DFT results

formula, symmetry, system, theory, remark, result, experiment
ferroelectric CsH2PO4, -, (001) plane strained biaxially by -0.8%, PBE+D3(BJ), -, "energy difference ΔE with respect to the unstrained lattice 0.364 meV/atom; average in-plane normal stress (+ tensile, − compressive) -0.495 GPa", -
Ta5NbC6, P-6, constrained to the Ta5NbN6 lattice, DFT-PBE, -, average nearest-neighbor distance 2.134 Å; average distance from the C site to its 5 nearest neighbors 2.151 Å, -
Na4Mn4PAs3, Pmm2, ferromagnetic configuration, DFT-PBEsol, -, length of lattice vector a 3.768 Å; lattice parameter b 7.548 Å; unit-cell edge length c 7.245 Å; crystallographic density Dx 4.572 g cm⁻³; average nearest-neighbor distance 2.518 Å, -
Hf2Au, I4/mmm, constrained to the Hf2Cu lattice, DFT-PBEsol, -, average nearest-neighbor distance 2.844 Å; average distance from the Au site to its 12 nearest neighbors 2.942 Å, -
GeSb2SeTe3, -, "sheet, +1.2% uniaxial strain in its plane, at right angles to a shortest lattice vector", PBE0@PBE, -, calculated band gap Eg 1.5 eV, -
hcp Pd, P6_3/mmc, -, SevenNet-0 (machine-learned potential), -, Debye temperature from elastic wave velocities 263.7 K, Pd (Fm-3m): Debye temperature 275 K
Na6BiAs, P4/mmm, -, DFT-PBEsol, -, V/N 25 A^3/atom, -
YAlSe3, R32, (0001) plane strained biaxially by -2%, MACE-MPA-0 (machine-learned potential), -, "energy difference ΔE with respect to the unstrained lattice 6.639 meV/atom; average in-plane normal stress (+ tensile, − compressive) -2.201 GPa", -
Fe7Co6Ni, P2/m, (001) plane strained biaxially by -0.5%, DFT-PBE, -, "density of states within about 0.4 eV of the Fermi energy 0.810 states/eV per atom; spin polarization near the Fermi level -62.36 %; highest spin magnetic moment among all atomic sites 2.813 μB; energy difference ΔE with respect to the unstrained lattice 0.528 meV/atom; average in-plane normal stress (+ tensile, − compressive) -1.316 GPa", -
MgTiO3, C2/m, -, DFT-PBE, -, V/N 11 A^3/atom, MgTiO3 (R-3): volume 10.25 Å³/atom (diffraction)
chalcopyrite CdGeAs2, -, (001) plane strained biaxially by +1.5%, MACE-MPA-0 (machine-learned potential), -, "energy difference ΔE with respect to the unstrained lattice 2.288 meV/atom; average in-plane normal stress (+ tensile, − compressive) 0.924 GPa", -
CdZnSSe, P3m1, +2.4% axial strain in the [0001] direction, DFT (LDA), -, calculated smallest direct gap 0.343 eV, "Cd0.5Zn0.5S0.5Se0.5 (wurtzite, P63mc): band gap 2.45 eV (film, 300 K, optical transmission)"
Sb3InSe2Te4, -, "nanosheet, -0.75% in-plane uniaxial strain perpendicular to the shortest lattice vector", DFT-PBE, -, calculated band gap Eg 0.5 eV, -
MgZnSi2N4, P21, +0.75% biaxial strain in the (001) plane, DFT-PBEsol, -, maximum first-shell bond length around zinc 2.069 Å; lattice strain perpendicular to the (001) planes -0.572 %, -
VSe2, -, nanosheet, HSEsol, -, highest spin magnetic moment among all atomic sites 1.278 μB, -
Ti4Al2CN, P-3m1, (0001) plane strained biaxially by -0.5%, DFT-PBE, -, V/N 14 A^3/atom, -
YBCO (YBa2Cu3O7), -, +2% uniaxial strain along [100], MACE-MPA-0 (machine-learned potential), -, V/N 14 A^3/atom, unstrained YBa2Cu3O7 (Pmmm): volume 13.24 Å³/atom (diffraction)
Pt2BeSi, Fm-3m, constrained to the Pt2BeGa lattice, DFT-PBEsol, without LO-TO splitting, highest optical phonon frequency at Γ 285 cm-1, -
AlAsO4, I-4, (001) plane strained biaxially by +0.8%, DFT-PBEsol, -, "energy difference ΔE with respect to the unstrained lattice 0.048 meV/atom; average in-plane normal stress (+ tensile, − compressive) 0.260 GPa", -
ordered PbGe0.5Si2.5, Cm, -, DFT (r2SCAN), -, density of states within about 0.2 eV of the Fermi energy 0.065 states/eV per atom, -
CoPtSi2, P21, -, PET-OMat-S (machine-learned potential), -, formation energy -0.4 eV atom⁻¹, -
Mg3SeTe2, P-3m1, -, DFT-PBE, -, directional harmonic mean hole mass ⟨1/mh*⟩⁻¹ 0.325 m0, -
Pb2GeSi, R3m, -, DFT (LDA), -, formation energy 0.2 eV atom⁻¹, -
IrCo2Al, Immm, -1% uniaxial strain along [100], MACE-MPA-0 (machine-learned potential), -, energy difference ΔE with respect to the unstrained lattice 0.580 meV/atom; uniaxial stress (tension positive) -1.524 GPa, -
zinc-blende SiGe, F-43m, at 2 GPa, LDA+SOC, doubtful: it includes the strain energy of another functional's geometry, enthalpy difference with respect to wurtzite -11.92 meV/atom, -
In2SeS, R3m, "+1.5% biaxial strain in the (0001) plane, other dimensions held", SCAN, -, calculated band gap Eg 0.6 eV, -
SiO2, I41/amd, -, DFT (LDA), doubtful: it includes the strain energy of another functional's geometry, formation energy -3.0 eV atom⁻¹, "SiO2 (alpha quartz, P3121): formation enthalpy -910.7 kJ/mol (single crystal, 298.15 K)"
BaPt3O6, Cmmm, -, vdW-DF, -, density of states within about 0.2 eV of the Fermi energy 0.381 states/eV per atom, -
L12 Fe3Pt, Pm-3m, +1% biaxial strain in the (001) plane, DFT-PBEsol, -, total magnetic moment per atom 2.1 μ_B/atom, "unstrained Fe3Pt (Cu3Au type, Pm-3m): saturation moment per atom 2.24 μB (0 K, ordered state)"
Mo, -, -, RPBE, -, calculated band gap Eg 0.0 eV, "band gap 0 eV (a metal, no gap)"
YAl3, Pm-3m, constrained to the YPt3 lattice, DFT-PBEsol, -, density of states within about 0.2 eV of the Fermi energy 0.255 states/eV per atom; ⟨vF⟩ 9.146 10⁵ m/s, -
Cu2AuSn, Fm-3m, -, DFT (r2SCAN), doubtful, V/N 16 A^3/atom, -